Computed values

According to PBE+rVV10L, Ti2Se3Te in #156 (using the Mo2Se3Te cell parameters) has a density of states at the Fermi level of 0.664 states/eV per atom.
At the PBE0@PBE level, a 2D sheet of PbO (+2% uniaxial strain along the shortest lattice vector) shows a calculated band gap of 4.47 eV.
According to DFT-PBEsol, TaNbMo3 in #8 has a volume of 16.1 Å³/atom.
According to DFT (LDA), InGaN2 in #156 has a calculated smallest direct gap of 0.447 eV. In experiments on In0.5Ga0.5N (alloy, wurtzite, P63mc), the band gap is 1.75 eV (film, 295 K, optical absorption).
At the DFT-PBEsol level, Fe3NiO in #221 (remark: doubtful) shows a density of states at the Fermi level of 0.888 states/eV per atom and a spin polarisation near the Fermi level of -83.11 %.
At the r2SCAN+D3(BJ) level, beta-Ge3N4 in #176 (+2% biaxial (0001) strain at constant perpendicular cell length) (remark: doubtful) shows a hole mass (harmonic mean over directions) of 3.553 m_e.
At the DFT (r2SCAN) level, Th2N2Se in #139 shows a hole mass (harmonic mean over directions) of 0.444 m_e.
At the PBE+D3(BJ) level, NbPBr in #187 shows a lattice constant a of 3.360 Å, a lattice constant c of 24.16 Å, a density of 5.729 g/cm³ and a mean distance to the nearest neighbour of 2.552 Å.
According to DFT-PBE, WVSe2Te2 in P-6m2 (on the lattice of WMoSe2Te2) has a magnetic moment of 0.13 μB/atom.
At the DFT (r2SCAN) level, TiAl3O6 in #146 shows a density of states within about 0.2 eV of the Fermi level of 0.419 states/eV per atom, a spin polarisation near the Fermi level of 100 % and a largest spin moment on one atom of 0.908 μB.
According to GW (G0W0@PBE), Ru4GeSi3 in #146 ([0001] axis strained by +1.5%, remaining dimensions unchanged) (remark: doubtful: the step to a band edge, which was taken from another method's bands, may not hold here) has a calculated band gap of 0.27 eV.
At the DFT-PBEsol level, PbSiO3 in #221 shows a density of 9.238 g/cm³, a mean distance to the nearest neighbour of 2.007 Å, a lattice constant a of 3.707 Å and a mean distance from the Si site to its 6 nearest neighbours of 1.853 Å. As measured, PbSiO3 (P2/c) has a density of 6.49 g/cm³ (crystalline).
According to DFT-PBE, GeSi3C3Sn in #25 has a density of states within about 0.2 eV of the Fermi level of 0.157 states/eV per atom.
According to DFT (r2SCAN), TiGeSiO6 in #3 has a calculated smallest direct gap of 4.837 eV.
According to PET-OMAD-S (machine-learned potential), MgCdZn2O4 in #156 (uniaxial strain ε = -1% along [11-20]) has an energy relative to the unstrained cell of 0.378 meV/atom and a uniaxial stress, positive in tension of -0.950 GPa.
According to DFT-PBEsol, D019 Ti3Ga in P63/mmc (-1.5% uniaxial strain along [11-20]) has a lowest optical phonon at the zone centre (negative if imaginary) of 131.7 cm⁻¹.
At the DFT-PBEsol level, CsAuTe in #51 (-3.6% biaxial (001) strain at constant perpendicular cell length) shows a calculated band gap of 0.73 eV.
According to DFT-PBEsol, MnP2O7 in #176 (ferromagnetic (0001) planes stacked antiferromagnetically) has a density of 3.086 g/cm³ and a mean distance to the nearest neighbour of 1.567 Å.
According to PBE+D3(BJ), SrH4O3 in #26 (+1.6% biaxial (100) strain at constant perpendicular cell length) has a mean distance to the nearest neighbour of 1.197 Å, a shortest distance from H to its first shell of neighbours of 0.975 Å and a longest distance from H to its first shell of neighbours of 1.015 Å.
According to PW91, Si3Ge2Sn in #156 (remark: doubtful: it includes the strain energy of another functional's geometry) has a formation energy of 0.10 eV/atom.
According to DFT (LDA), HfGeN2 in #129 has a density of states within about 0.2 eV of the Fermi level of 0.185 states/eV per atom.
At the GFN1-xTB (tight binding) level, SnSi3Ge4 in Pmm2 (+2% biaxial strain in the (001) plane) shows a calculated band gap of 0.27 eV.
According to WC, Fe3Al in Fm-3m (remark: doubtful: it includes the strain energy of another functional's geometry) has a formation energy of -0.19 eV/atom. Experiment gives it a formation enthalpy of -78 kJ/mol, or -0.202 eV/atom (assessed experimental data).
At the EAM (force field) level, fct FePt (pressurized to 1.5 GPa) shows a volume of 12.8 Å³/atom. Experiment gives FePt (P4/mmm) at ambient pressure a volume of 13.80 Å³/atom (diffraction).
According to DFT-PBE, MoRh in #187 has a density of states within about 0.2 eV of the Fermi level of 0.966 states/eV per atom and a mean Fermi velocity of 4.766 10⁵ m/s.
At the AM05 level, Rb3K3Cu2O2 in P-4m2 shows a bulk modulus of 20 GPa.
At the r2SCAN+D3(BJ) level, In2B2N3P in #156 shows a density of states within about 0.2 eV of the Fermi level of 0.244 states/eV per atom.
At the non-SCC DFTB (tight binding) level, α-quartz SiO2 in P3221 (+1.6% biaxial strain in the (0001) plane) shows an energy relative to the unstrained cell of 1.445 meV/atom and a mean in-plane stress, positive in tension of 1.139 GPa.
According to SevenNet-0 (machine-learned potential), MgZn5S6 in #146 (remark: without LO-TO splitting) has a highest zone-center phonon of 321 cm-1.
At the PET-OMat-S (machine-learned potential) level, Nb3AsP2 in Fdd2 (remark: without LO-TO splitting) shows a highest zone-center phonon of 377 cm-1.
At the DFT (r2SCAN) level, Sc3InN4 in P21/m (+1.5% uniaxial strain along [100], other dimensions held) shows an electron effective mass of 0.45 m_e.
At the SevenNet-0 (machine-learned potential) level, TaNb5N6 in #44 (remark: without LO-TO splitting) shows a highest zone-center phonon of 588 cm-1.